{"compound": "Nb4SbAsP2", "space_group": "Pc", "method": "PET-OMat-S (machine-learned potential)", "cell volume per atom [Å3/atom]": 18}
{"compound": "spinel Sn3N4", "space_group": "Fd-3m", "method": "SevenNet-l3i5+D3(BJ) (machine-learned potential)", "cell volume per atom [Å3/atom]": 13}
{"compound": "Cu5NiSn2", "space_group": "Pmm2", "system": "uniaxial [001] strain of -1.2%", "method": "LDA", "cell volume per atom [Å3/atom]": 13}
{"compound": "Ge2N2O", "space_group": "Cmc21", "system": "(010)-plane biaxial strain: -2%", "method": "GGA-PBE", "cell volume per atom [Å3/atom]": 14, "measured": "unstrained Ge2N2O (Cmc21): volume 13.68 Å³/atom (diffraction)"}
{"compound": "TiMoNi2Si2", "space_group": "Pmc21", "method": "GGA-PBEsol", "cell volume per atom [Å3/atom]": 13}
{"compound": "ordered Ba0.5Ca0.5O", "space_group": "P-6m2", "method": "rigid-ion Morse (force field)", "cell volume per atom [Å3/atom]": 17}
{"compound": "ordered AgSe0.5S0.5", "space_group": "R-3m", "method": "GGA-PBEsol", "cell volume per atom [Å3/atom]": 18}
{"compound": "ordered AlP0.5As0.25Sb0.25", "space_group": "Pmm2", "system": "uniaxial [001] strain of -1.5%", "method": "GGA-PBEsol", "cell volume per atom [Å3/atom]": 23}